Calculated properties

We ran r2SCAN+rVV10 on mercury beryllium selenide (Hg₃BeSe₄) (I4̄2m, #121) and found that its bulk modulus B0 is 59 GPa.
We ran GGA-PBEsol on calcium germanide (CaGe) (Cmcm, #63) and found that its modulus of rigidity (G) is 36 GPa and its elastic modulus is 88 GPa.
When a neutral Te-site vacancy (V_Te) in CuGeAsTe (R3m, #160) (in the tellurium-rich limit) is calculated with r2SCAN+rVV10, the E_form is 1.7 eV.
When the (100) surface plane of Gd₂Al₃ intermetallic (Fdd2, #43) is calculated with r²SCAN, the workfunction is 3.4 eV.
When YGe2 (Cmmm) is calculated with GGA-PBEsol, the bulk modulus B0 is 79 GPa.
When the (011) surface plane of hafnium zirconium oxide (HfZrO) (P2₁/c, #14) is calculated with r²SCAN (remark: on (011), with the saddle 2.98 eV below the gas), the DFT-r2SCAN reaction barrier for N₂ dissociation starting from the free molecule and clean surface is 0.00 eV.
We ran the study of doping limits (r2SCAN, against HSE06's band edges) on cubic perovskite strontium germanate and found that its E_CBM − E_pin for n-type doping is -1.69 eV, its p-type pinning level E_pin − E_VBM is 0.94 eV and its lower of the two doping limits, each measured into the gap from its band edge is -1.69 eV.
We ran r2SCAN+rVV10 on a neutral Se vacancy in Pt3Se4 (R-3m) and found that its vacancy-induced change in total magnetic moment is 0.00 μ_B.
We ran r²SCAN on L12 TaCo3 (Pm-3m) (no spin) and found that its computed energy band gap is 0.0 eV.
We ran r²SCAN on BaCaSn intermetallic (Pnma, #62) and found that its lowest E_f (antisite pair) is 0.69 eV.
We ran HSE06 with spin-orbit coupling on LiInS2 (P3m1) and found that its minimum direct gap minus fundamental gap from HSE06 with spin-orbit coupling is 0.21 eV and its HSE06 energy gap without minus with spin-orbit interaction is 0.01 eV.
We ran r2SCAN+rVV10 on the (001) surface plane of strontium copper scandium telluride (SrCuScTe₃) (Cmcm, #63) and found that its surface energy γ is 0.6 J m-2.
When Y₈As₄S₃ (C2/m, #12) is calculated with r²SCAN, the mean atomic volume is 24 Å³ per atom.
When silver indium gallium sulfide (Ag₃InGa₂₀S₃₂) (I4̄2m, #121) is calculated with HSE, the computed energy band gap is 1.3 eV.
We ran r²SCAN on manganese titanate-I and found that its mean atomic volume is 11 Å³ per atom. When it is measured, the volume is 10.89 Å³/atom (diffraction).
We ran HSE06 with spin-orbit coupling where it matters, at 300 K on BeCdGe₂P₄ (I4̄, #82) and found that its hole density-of-states effective mass (HSE06) is 0.49 mₑ.